When WSe2 (P63/mmc) at ambient pressure is measured, the highest zone-centre phonon is 310 cm⁻¹ (resonant Raman scattering). PBE+D3(BJ) predicts that 2H-WSe2 [P63/mmc] (at 3 GPa) (remark: without LO-TO splitting) has a highest zone-center phonon frequency of 312 cm-1.
PET-MAD-S 1.6 (machine-learned potential) gives InGa₄AlN₆ [P3m1] a volume of 11.9 Å³/atom.
PET-OMat-S (machine-learned potential) gives Sc₃GaN₄ [Pmmm] a bulk modulus of 192 GPa.
PBE+D3(BJ) gives Bi2O2Te [R-3m] (on the lattice of Bi2O2Se) a density of states within about 0.2 eV of the Fermi level of 0.166 states/eV per atom.
In the lab, PtO2 (P-3m1) shows a band gap of 1.3 eV (film, optical). HSE06@PBE predicts that beta-PtO₂ (+1.2% isotropic strain within the (001) plane) has a computed band gap of 1.60 eV.
r2SCAN meta-GGA predicts that MgCdS2 [P3m1] has a computed smallest direct gap of 2.398 eV.
MEAM (force field) predicts that Ti₃Ni₃Al₂ [Pm] has a lowest optical phonon at the zone centre (negative if imaginary) of 97.88 cm⁻¹.
MACE-MPA-0 (machine-learned potential) predicts that HgTiPt₂ [Fm-3m] has an elastic constant C11 of 108.0 GPa, an elastic constant C12 of 186.3 GPa and an elastic constant C44 of 22.93 GPa.